Crystal & Symmetry & Case & experiment & Theory & Remark & Result \\
\hline
triclinic PbLiBO3 & P-1 & - & - & hybrid DFT (HSE06) & - & calculated bandgap 4.2 eV \\
orthorhombic CoKF4 & Cmcm & - & - & r2SCAN+U & - & net magnetization 0.0 μB/atom \\
tetragonal CuAgRb2F6 & P4/mbm & - & - & r2SCAN+rVV10 & - & volume 15 Å3/atom \\
half-Heusler SnCoTa & - & - & - & DFT (r2SCAN) & - & net magnetization 0.0 μB/atom \\
tetragonal CuPt4RhFe2 & P4mm & - & - & DFT (r2SCAN) & - & volume 14 Å3/atom \\
rhombohedral IrAgF6 & R-3 & - & - & r2SCAN+rVV10 & - & ρ 6.31 g/cc; cohesive energy of the solid 3.62 eV per atom; Fermi-level density of states 0.414 per eV per atom \\
rhombohedral rubidium tantalate & R3m & - & - & r2SCAN+rVV10 & - & enthalpy of formation -2.9 eV per atom \\
monoclinic ordered Cs0.5Na0.5H & C2/c & - & - & DFT (r2SCAN) & - & volume 25 Å3/atom \\
1:2 ordered perovskite barium calcium tantalate & - & - & - & DFT (r2SCAN) & - & ρ 7.21 g/cc; formation energy with respect to competing phases -70 meV/atom; cohesive energy of the solid 6.66 eV per atom \\
Li2YScO4 & I-4m2 & - & - & DFT (r2SCAN) & - & enthalpy of formation -3.2 eV per atom \\
monoclinic lutetium thiophosphate & P2_1/c & - & - & r2SCAN+rVV10 & - & energy change on hydrolysis to give H2S -0.97 eV per H₂O \\
tetragonal cobalt tetrafluoride & I4_1md & element: Li & - & derived from the filling of voids (a learned potential's choice of filling) & - & interstitial lithium storage capacity 97 mAh/g \\
RbRu3O5N & P21/m & - & - & r2SCAN+rVV10 & - & ρ 5.40 g/cc; formation energy with respect to competing phases 77 meV/atom; cohesive energy of the solid 5.03 eV per atom \\
monoclinic Au2LiI3 & C2/m & - & - & r2SCAN+rVV10 & - & enthalpy of formation -0.4 eV per atom \\
EuYClF4 & P4/nmm & - & - & DFT (r2SCAN) & the magnetic order is undecided & net magnetization 1.0 μB/atom \\
rhombohedral lanthanum chromite & R-3c & double counting: following, kelvin: 600 & - & PBEsol+DMFT at 600 K & - & DMFT magnetic-ion character of the band-edge states (lesser of the two edge values, 0 if there is no gap or a broad band defines it) 77 %; mean persistent Cr moment (DMFT) 2.9 μ_B \\
tetragonal ZnPd2Mn & P4/mmm & - & - & DFT (r2SCAN) & - & volume 14 Å3/atom \\
vacancy-ordered double perovskite cesium titanium bromide & - & - & - & rev-vdW-DF2 & - & volume 33 Å3/atom \\
tetragonal vanadium(III) oxyfluoride & P4_2/m & - & - & DFT (PBE) & - & max. atomic moment 1.52 μ_B; saturation magnetization 0.70 T; absolute value of the spin polarization at EF 100 %; E(lowest non-FM order) − E(FM) 2 meV per magnetic atom \\
tetragonal MgBiO2Br & P4mm & - & - & hybrid DFT (HSE06) & - & calculated smallest valence-to-conduction band separation at the same k-point 4.36 eV \\
orthorhombic Cu2Cs3Br5 & Cmcm & - & - & hybrid DFT (HSE06) & - & calculated smallest valence-to-conduction band separation at the same k-point 3.59 eV \\
cubic TlCe3 & Pm-3m & - & volume 31.46 Å³/atom (diffraction) & DFT (PBE) & - & volume 29 Å3/atom \\
tetragonal BiRh2BaSb & I4mm & - & - & DFT (r2SCAN) & - & volume 26 Å3/atom \\
rhombohedral Au2Pt3KRb & R-3m & spin-restricted & - & DFT (r2SCAN) & - & ρ 10.41 g/cc; cohesive energy of the solid 3.74 eV per atom; Fermi-level density of states 0.69 per eV per atom \\